[AM05] CdHg3ZnS5 (R3m): volume = 24 Å³/atom
[DFT (LDA)] wurtzite InAs, uniaxial [11-20] strain of +1%: volume = 28 Å³/atom; vs lab value: unstrained InAs (F-43m): volume 27.79 Å³/atom (diffraction)
[DFT (PBEsol)] VAu4 (Fmmm): volume = 16 Å³/atom
[SG4] chalcopyrite CdSnAs2, -1.5% (100) biaxial strain: volume = 28 Å³/atom
[r2SCAN+D3(BJ)] Ga3AlSb4 (Pm): volume = 29 Å³/atom
[DFT (r2SCAN)] KBr (Cmcm): volume = 45 Å³/atom; vs lab value: KBr (Fm-3m): volume 35.94 Å³/atom (diffraction)
[DFT (r2SCAN)] In3Al3PAs5 (P3m1): volume = 25 Å³/atom
[DFT (PBEsol)] Sr2Au2BiSb (P-4m2): volume = 28 Å³/atom
[hybrid DFT (HSE06)] V3C (Cmcm): volume = 11 Å³/atom
[DFT (PBEsol)] GaAlNP (P-4m2): volume = 15 Å³/atom
[optB88-vdW] Ta5Pt (C2/m): volume = 18 Å³/atom
[PET-MAD-S 1.6 (machine-learned potential)] MgZn3SeS2Te (Amm2): volume = 23 Å³/atom
[hybrid DFT (HSE06)] BNbO4 (I-4): volume = 18 Å³/atom; vs lab value: BNbO4 (I41/amd): volume 8.81 Å³/atom (diffraction)
[DFT (PBEsol)] Ga4AlBN6 (R3), at 8 GPa: volume = 10 Å³/atom
[hybrid DFT (HSE06)] LiGeP2 (I-42d): volume = 21 Å³/atom
[hybrid DFT (HSE06)] HfGe (Cmcm): volume = 18 Å³/atom
[DFT (r2SCAN)] MgTlF3 fluoroperovskite, at 2 GPa: volume = 13 Å³/atom
[DFT (PBEsol)] Sr2MgP2 (Cmc21): volume = 26 Å³/atom
[DFT (r2SCAN)] InGa3P3Sb (R3m): volume = 24 Å³/atom
[hybrid DFT (HSE06)] Mg2Hg4Se5S (Cm): volume = 28 Å³/atom
[DFT (r2SCAN)] Mg3Ca (I4/mmm): volume = 27 Å³/atom
[OFR2] Mg2YPd3 (P4/mmm): volume = 17 Å³/atom
[DFT (r2SCAN)] TaNi (P4/nmm): volume = 14 Å³/atom
[hybrid DFT (HSE06)] W2NiAl3 (R-3m): volume = 14 Å³/atom